| formula | space group | method | atomic volume [Å3/atom] | observed |
|---|---|---|---|---|
| Ba$_{3}$Sc$_{2}$O$_{5}$Br$_{2}$ | I4/mmm | r2SCAN+rVV10 | 18.9 | - |
| C$_{24}$H$_{16}$Cd$_{2}$N$_{18}$ | P-1 | r2SCAN+rVV10 | 10.5 | - |
| WMn$_{4}$Al$_{3}$ | P4/mmm | DFT (r2SCAN) | 13.2 | - |
| Ca$_{2}$Zn$_{3}$Ga$_{4}$Si | P-4m2 | DFT (r2SCAN) | 18.6 | - |
| Sr$_{2}$Mg$_{5}$Ag$_{5}$ | Pmmm | DFT (r2SCAN) | 23.5 | - |
| Sn | I4$_{1}$/amd | DFT (r2SCAN) | 28.4 | Sn (I4/mmm): volume 29.51 Å³/atom (diffraction) |
| Ti$_{2}$Nb$_{4}$In$_{3}$C$_{3}$ | C2/c | DFT (r2SCAN) | 15.5 | - |
| KPbAlCl$_{6}$ | P312 | r2SCAN+rVV10 | 28.9 | - |
| Pd$_{5}$AgAu$_{2}$ | Pbam | DFT (r2SCAN) | 15.8 | - |
| CaAgGa2Al2 | P-3m1 | DFT (r2SCAN) | 19.3 | - |
| Cs$_{3}$Np$_{3}$SnSe$_{8}$ | R-3m | r2SCAN+rVV10 | 34.9 | - |
| La$_{2}$PdAgSb$_{4}$ | P-4m2 | r2SCAN+rVV10 | 25.8 | - |
| Hf$_{2}$Ti$_{3}$Cu$_{2}$ | R3m | DFT (r2SCAN) | 17.0 | - |
| C$_{6}$H$_{15}$BaO$_{13}$P$_{3}$ | P-1 | r2SCAN+rVV10 | 9.9 | volume 10.31 Å³/atom (293 K, diffraction) |
| Ag$_{2}$AuIn | I4/mmm | DFT (r2SCAN) | 18.4 | - |
| V$_{4}$GaAl$_{4}$ | I4/mmm | DFT (r2SCAN) | 14.7 | - |
| Sr$_{4}$LaO(BO$_{3}$)$_{3}$ | Cm | DFT (r2SCAN) | 14.6 | - |
| YMg$_{2}$Ag$_{2}$ | P-3m1 | DFT (r2SCAN) | 23.2 | - |
| CaTi2Rh2 | I4/mmm | DFT (r2SCAN) | 19.3 | - |
| ZrZnGe | I4/mmm | DFT (r2SCAN) | 17.4 | - |
| KYbP2O7·2H2O | P21/c | DFT (r2SCAN) | 11.7 | - |
| Ca$_{2}$Pt$_{3}$GaGe$_{4}$ | P-4m2 | DFT (r2SCAN) | 18.9 | - |
| SrCo$_{2}$Al$_{9}$ | I4$_{1}$/amd | DFT (r2SCAN) | 16.1 | - |
| CuGaAl$_{4}$ | C2/m | DFT (r2SCAN) | 15.2 | - |